Computed values

PBE gives Zr3Si2 [P4/mbm] a mean density of states in a window of roughly ±0.2 eV centred on E_F of 0.768 states/eV per atom. Experiment gives PbS (Fm-3m) an electron affinity of 4.6 eV (300 K). LDA predicts that the (110) surface of galena (PbS) [Fm-3m] (4.2 Å film) has a CBM depth below vacuum of 3.41 eV. PBEsol gives Os [P6_3/mmc] (under +1.5% of biaxial strain in the (0001) plane) a mean density of states in a window of roughly ±0.4 eV centred on E_F of 0.606 states/eV per atom. In experiments on HgTe (F-43m), the electron affinity is 5.5 eV. LDA gives the cinnabar-type HgTe(10-10) surface (6.9 Å film) a CBM depth below vacuum of 4.14 eV. rev-vdW-DF2 gives substitutional Br on the Se site (site 2 of 2) in Mo2SSe2Te [P3m1] (12.5% Br) a lattice constant a of 3.334 Å, a lattice parameter c of 13.12 Å, a doped-site bond distance d_avg, averaged over the 3 nearest neighbours of 2.671 Å and a change in average atomic volume of 0.614 %. PBEsol gives RuFe2Ni [P4/mmm] (remark: without LO-TO splitting) a highest Γ-point phonon frequency of 245 cm-1. PBEsol predicts that Mg2PCl [P-6m2] (remark: doubtful) has a hole effective mass (harmonic mean over directions) of 0.622 m₀. PBEsol predicts that Na6AsPSe8 [P-4] has a hole effective mass (harmonic mean over directions) of 0.744 m₀, a G_Hill of 7.69 GPa, an isotropic Young's modulus in the Voigt–Reuss–Hill (VRH) scheme of 20.74 GPa, a frequency of the highest optical mode at Γ in the computed cell of 419.7 cm-1 and an enthalpy of mixing ΔH_mix from the P-421c end members Na3AsSe4 and Na3PSe4 of 0.210 meV per atom. LDA predicts that Ge2BiSbTeSe4 [Cm] has a cell volume per atom of 26.5 Å3/atom. r2SCAN predicts that a neutral Zr vacancy in C15 ZrV2 (24-atom cell) has a mean density of states in a window of roughly ±0.4 eV centred on E_F of 1.422 states/eV per atom. PBE gives substitutional Sn on the In site (next to 4 As) in In2Ga4P3As3 [P3m1] (1 in 6) (remark: doubtful) a ΔE_sub of 0.71 eV. PBE gives LaScY2O6 [R3] a calculated band gap of 4.26 eV. LDA predicts that Sn2SeO3 [R-3m] has a hole effective mass (harmonic mean over directions) of 1.979 m₀. r2SCAN predicts that MgZn4O5 [Imm2] has a formation enthalpy of -1.87 eV atom⁻¹. LDA gives a neutral Ni vacancy (site 2 of 2) in CoNiSi4 [Imma] (24-atom cell) a mean density of states in a window of roughly ±0.4 eV centred on E_F of 0.263 states/eV per atom. PBE predicts that the MgCdZnO3(11-20) surface [P3m1] (5.0 Å film) has an ionisation energy of 5.57 eV. PET-MAD-S 1.6 (machine-learned potential) predicts that MgGeN2 [P3m1] (remark: without LO-TO splitting) has a highest Γ-point phonon frequency of 851 cm-1. PBE predicts that Na2Cu2TeO6 [C2/m] has a largest local spin magnetic moment μ_spin of 0.556 μB. PET-OMat-S (machine-learned potential) predicts that a neutral Cu vacancy in θ-Al2Cu [I4/mcm] (24-atom cell, Cu-rich) has a formation enthalpy of 0.77 eV. PBE+D3(BJ) gives a two-dimensional structure of W3MoS6Se2 [Cm] (2 layers) (remark: doubtful) an ionisation energy of 5.59 eV. PBE+D3(BJ) gives Ta substituting for Ti in TiSnS3Se [P3m1] (1 in 4) a ΔE_sub of 0.82 eV. PET-OMat-S (machine-learned potential) gives NiAl5 [P2/m] a bulk modulus B_0 of 98 GPa. When Ga3PO7 (R3m) is measured, a = 7.885, c = 6.727 Å (293 K, diffraction) and the density is 4.807 g/cm³ (single crystal, 293 K, X-ray density, single-crystal XRD). PBE gives Ga3PO7 [R3m] a lattice constant a of 8.015 Å, a lattice parameter c of 6.825 Å, a crystal density of 4.620 g cm⁻³, a mean distance to the closest neighbouring atom of 1.733 Å and a P–neighbour distance averaged over the 4 closest atoms of 1.548 Å. PBEsol+D3(BJ) predicts that In3Al2P4As [R3m] (remark: doubtful: it includes the strain energy of another functional's geometry) has a formation enthalpy of -0.25 eV atom⁻¹.